Calculated properties

When AsS (P21/c) at ambient pressure is measured, the band gap is 2.4 eV (single crystal, photoconductivity threshold). Calculations on AsS (space group No. 15) (3 GPa) with HSE06+D3(BJ) yield a calculated band gap of 1.63 eV.

Calculations on NaIn2LaP2 (space group No. 164) with r2SCAN yield a calculated band gap of 0.00 eV.

With PBEsol, we obtain for LiAg3 (space group No. 221) a calculated band gap of 0.00 eV.

With mBJ, we obtain for Mg2LuSbO6 (space group No. 12) a calculated band gap of 4.47 eV.

With HSE06, we obtain for ZnPbF6 (space group P-3) a calculated band gap of 2.72 eV.

Calculations on Cd2GeSe4 (space group No. 1) with TASK yield a calculated band gap of 1.22 eV.

With HSE06, we obtain for La2Li3AlPb4 (space group No. 115) a calculated band gap of 0.00 eV.

With LDA, we obtain for ordered PbZnSe0.5Te1.5 (space group No. 25) (same cell size and shape as Pb2Cd2SeTe3) a calculated band gap of 0.00 eV.

Calculations on AgSc4AlSe8 (space group No. 111) with OFR2 yield a calculated band gap of 1.81 eV.

Calculations on Ga2BPAs2 (space group Imm2) (+3% biaxial strain in the (001) plane) with SOGGA11-X yield a calculated band gap of 2.69 eV.

With HISS, we obtain for U3Si2Ge2 (space group I4/mmm) a calculated band gap of 0.00 eV.

With AM05, we obtain for TiPdNi4 (space group No. 216) a calculated band gap of 0.00 eV.